DFT results

| compound | symmetry | case | method | remark | result | lab value |
|---|---|---|---|---|---|---|
| CsBC | P-6m2 | - | GGA-PBEsol | - | density of states within about 0.2 eV of the Fermi energy 0.085 states/eV per atom; polycrystalline shear modulus in the Voigt-Reuss-Hill approximation 84.27 GPa; polycrystalline Young's modulus (Hill) 202.1 GPa; C11 347.9 GPa; C13 -5.65 GPa; C33 208.5 GPa | - |
| La2PtPdP2 | P-6m2 | - | PET-OMat-S (machine-learned potential) | - | polycrystalline shear modulus in the Voigt-Reuss-Hill approximation 42.00 GPa; polycrystalline Young's modulus (Hill) 111.4 GPa; C11 184.8 GPa; C12 95.15 GPa; C13 69.75 GPa; C33 139.3 GPa | - |
| Rb2PtC2 | P-3m1 | - | r²SCAN | - | average volume per atom 26.3 Å³/atom | volume = 26.08 Å³/atom (diffraction) |
| LiZnN | F-43m | - | PET-OMAD-S (machine-learned potential) | - | polycrystalline P-wave velocity 7.006 km s⁻¹; speed of sound (shear waves, polycrystal) 4.286 km s⁻¹; Debye temperature (elastic) 664.4 K | - |
| K3NbSe4 | I-43m | - | PET-OMat-S (machine-learned potential) | - | formation energy from the elements -1.10 eV per atom | - |
| hexagonal CoNiP | P-62m | - | AM05 | - | density of states within about 0.2 eV of the Fermi energy 0.685 states/eV per atom | - |
| CdHgZn2Te4 | P-42m | - | AM05 | - | average volume per atom 31.4 Å³/atom | - |
| BaSr3Mg2As4 | Cm | +1.5% uniaxial strain along [001], other dimensions held | r²SCAN | - | wavenumber of the lowest-lying optical phonon at the Brillouin zone centre (negative if imaginary) 67.28 1/cm; average high-frequency dielectric constant 7.610; mean long-wavelength refractive index 2.759 | - |
| CaHfN2 | R-3m | - | LAK | doubtful: it includes the strain energy of another functional's geometry | formation energy from the elements -0.96 eV per atom | - |
| BiAlF6 | R-3 | in the unit cell of BiGaF6 | r²SCAN | without LO-TO splitting | highest optical phonon frequency at Γ 595 1/cm | - |
| Y3GaO6 | Cmc21 | at 8 GPa | HSE | - | wavenumber of the lowest-lying optical phonon at the Brillouin zone centre (negative if imaginary) 96.51 1/cm | - |
| CaAl2La | Fm-3m | - | GGA-PBEsol | - | average volume per atom 25.5 Å³/atom | - |
| In4Te3N | Pm-3m | - | TPSS | doubtful: it includes the strain energy of another functional's geometry | formation energy from the elements 0.32 eV per atom | - |
| CdNbCu4 | F-43m | - | r²SCAN | - | average volume per atom 13.7 Å³/atom | - |
| Na2PbHgCl6 | R3 | - | DFT-LDA | - | computed band gap 2.18 eV | - |
| TiPtSSe3 | Pm | +1.5% biaxial strain in the (100) plane, other dimensions held | r²SCAN+D3(BJ) | - | energy relative to the unstrained structure 4.939 meV per atom; mean in-plane stress (negative in compression) 2.446 GPa | - |
| HfPtS3Te | P3m1 | - | v2-sregTM | - | computed direct gap E_g,dir 0.987 eV | - |
| ordered In0.5Al0.5Cl3 | C2 | (001) biaxial strain, ε = +1% | r²SCAN+D3(BJ) | - | wavenumber of the lowest-lying optical phonon at the Brillouin zone centre (negative if imaginary) 83.49 1/cm | - |
| Cu2CdGeSe3S | P1 | - | GW (G0W0 from r²SCAN) | - | computed band gap 0.55 eV | - |
| Ta2S5 | C2/m | - | GGA-PBEsol | - | formation energy from the elements -0.66 eV per atom | - |
| HfCl2IBr | Pc | - | rVV10 | - | compression modulus 14 GPa | - |
| Cu2HgSiSeS2Te | Cm | -1.5% strain along [100], no Poisson relaxation | TPSSh | - | computed band gap 1.01 eV | - |
| B3GaN4 | P3m1 | - | MACE-MPA-0 (machine-learned potential) | - | average volume per atom 7.1 Å³/atom | - |
| Cr2Pt3 | I4/mmm | - | HSE | doubtful: it relaxed to a cell whose proportions differ from the given one's by over 8% | average volume per atom 15.0 Å³/atom | - |